Computed values

In₅PAs₄ in I4/mmm / DFT-LDA / atomic volume 21.9 Å³ per atom
RhMn₄Ta₅ in P4/mmm / GGA-PBEsol / bulk modulus B_0 256 GPa
Pb3Zn4Se7 in Cm / HSE / Se-site bond distance averaged over the first neighbor shell 2.542 Å
CaAuSb in P63mc, +2.4% biaxial strain in the (10-10) plane, other dimensions held / r²SCAN (remark: doubtful: the k-mesh, or the interpolation on it, may be too coarse) / DOS within ~0.2 eV of E_F 0.039 states/eV per atom
2H-NbS2 in P63/mmc, +1% uniaxial strain along [11-20] / optB88-vdW / DOS within ~0.2 eV of E_F 0.953 states/eV per atom / ΔE vs. the undeformed cell 0.900 meV per atom / uniaxial stress (tension positive) 1.464 GPa
Co₂Ru₂NbTi in Imm2 / r²SCAN / atomic volume 13.7 Å³ per atom
Ga₂Co₃Mn in P3̄m1 / PBEsol+SOC / net spin moment 0.74 μ_B/atom
CuNi₆Ge in P6̄m2 / r²SCAN / DOS within ~0.2 eV of E_F 0.945 states/eV per atom / DOS spin polarization near E_F -60.90 % / largest single-site spin moment (m_max) 0.424 μB
MnAgSi in P4/nmm / HSE (remark: doubtful) / E_form 0.16 eV/atom
TiW₂S₂Se₄ in P3m1, [112̄0] axis strained uniaxially by -3.6% / r2SCAN+rVV10 / DOS within ~0.2 eV of E_F 0.226 states/eV per atom
Ru₅MnSi₄ in P4/mmm / r²SCAN (remark: not the ground state; doubtful) / DOS spin polarization near E_F 54.73 %
Na4Y2ScInTe8 in C2/m / B1WC / computed E_g^dir 0.244 eV
Ge₃Si₃C₂ in Pm, +1% (001) biaxial strain / PET-MAD-S 1.6 (machine-learned potential) / ΔE vs. the undeformed cell 2.409 meV per atom / half-trace of the in-plane stress tensor (compression negative) 2.356 GPa
MnTe2 in R-3m / rev-vdW-DF2 / atomic volume 25.3 Å³ per atom; vs observed: MnTe2 (Pa-3): volume 27.89 Å³/atom (diffraction)
Ga₂Cu₄AgLiS₈ in Amm2, -2% (010) biaxial strain / PBEsol+DMFT / largest local d moment surviving at long times in the paramagnet 0.039 μB / maximum equal-time d-shell moment 0.484 μB / quasiparticle mass enhancement 1.027
ZnLuCsF₆ in P312, in the unit cell of CsScZnF₆ / GGA-PBEsol / elastic tensor component C33 49.00 GPa / elastic tensor component C44 14.18 GPa / ν_VRH 0.377 / isotropic aggregate V_P 3.436 km/s / transverse wave speed c_T in a polycrystalline solid 1.527 km/s / θ_D from the mean sound velocity 194.2 K